DFT-PBE run on Ti3CN2 [P-3m1, No. 164], -0.8% biaxial strain in the (0001) plane finished: unit-cell edge length a = 3.001 Å, lattice parameter c = 7.445 Å, mass per unit volume = 5.251 g/cm^3, nearest-neighbor distance averaged over all atoms = 2.120 Å, shortest Ti–neighbor distance in the first coordination shell = 2.116 Å, distance from Ti to its farthest first-shell neighbor = 2.153 Å
WC run on LuScO3 [P3m1] finished: calculated Eg = 3.56 eV
RPBE run on HfSeO, 2D slab (remark: doubtful) finished: conduction band minimum below the vacuum level = 2.51 eV
DFT-PBE run on Ru10CrNb5C4 [P4/m, No. 83] finished: unit-cell edge length a = 9.541 Å, lattice parameter c = 2.889 Å
optB88-vdW run on InNaBr4 [P3m1, No. 156], -1.5% uniaxial strain along [11-20] finished: volume = 29.0 Å3/atom; vs observed: unstrained InNaBr4 (P212121): volume = 32.80 Å³/atom (diffraction)
MACE-MPA-0 (machine-learned potential) run on AgAuGa2O4 [P-6m2] finished: elastic stiffness coefficient c44 = 29.26 GPa
DFT-PBEsol run on Ca2HgSb [Fm-3m] finished: ΔEf = -0.78 eV/atom
DFT-PBE run on K2BaSi4 [Ima2], +1.5% biaxial strain in the (001) plane, other dimensions held finished: nearest-neighbor distance averaged over all atoms = 2.821 Å, shortest Si–neighbor distance in the first coordination shell = 2.412 Å, distance from Si to its farthest first-shell neighbor = 2.468 Å
rev-vdW-DF2 run on TiWS2Se2 [P3m1, No. 156] finished: bulk modulus = 49 GPa
DFT (LDA) run on Ruddlesden–Popper Sn2Ba3O7 finished: calculated Eg (direct) = 2.161 eV
GW (G0W0@PBE) run on Ga2InSb2As [P3m1, No. 156], at 6 GPa finished: calculated Eg (direct) = 0.731 eV
PET-OMat-S (machine-learned potential) run on IrCo [P4/nmm, No. 129], P4/nmm order with 50% unlike pairs finished: ΔE relative to the P4/nmm ordered structure (17% unlike pairs) = -4.944 meV per atom
HSE06@PBE run on AsTaF8 [Cmmm, No. 65], at 1.5 GPa finished: calculated Eg = 4.23 eV
DFT-PBE run on ordered Ba0.5Sr0.5F2 [P4/mmm, No. 123], +2% biaxial strain in the (100) plane, other dimensions held finished: static dielectric constant κ = 10.1
optB88-vdW run on InGa3Se3S [P3m1], -1% biaxial strain in the (0001) plane finished: electron effective mass m* = 0.12 mₑ
revPBE run on PbAg2Si [P6_3/mmc, No. 194] finished: ΔEf = 0.55 eV/atom
PBE+D3(BJ) run on Sn5MgO6 [Pm, No. 6], at 7.5 GPa (remark: doubtful: the gap is so narrow that the bands may be inverted) finished: directionally averaged hole effective mass (harmonic mean) = 0.739 mₑ
DFT-PBEsol run on SnHfS4, 2D slab finished: conduction band minimum below the vacuum level = 6.63 eV
DFT (LDA) run on SnCuAg2 [P2_1/m, No. 11] finished: density of states at the Fermi level = 0.236 states/eV per atom
DFT (LDA) run on ordered Cd0.5Zn0.5Te [P3m1, No. 156] finished: calculated Eg = 0.39 eV
GW (G0W0@PBE) run on Zn3HgS2Se2 [P3m1, No. 156] finished: calculated Eg (direct) = 1.466 eV
DFT-PBE run on wurtzite-derived ZnSiN2 finished: static dielectric constant κ = 10.2
DFT-PBE run on Zn2HfSnN4 [Pc], at 16 GPa finished: unit-cell edge length a = 5.306 Å, unit-cell parameter b = 6.568 Å, lattice parameter c = 5.773 Å, mass per unit volume = 7.989 g/cm^3, nearest-neighbor distance averaged over all atoms = 1.999 Å, shortest Sn–neighbor distance in the first coordination shell = 2.028 Å
rSCAN run on PbZrBr6, sheet, -1.5% biaxial strain in its plane finished: ionization potential (IP) = 7.27 eV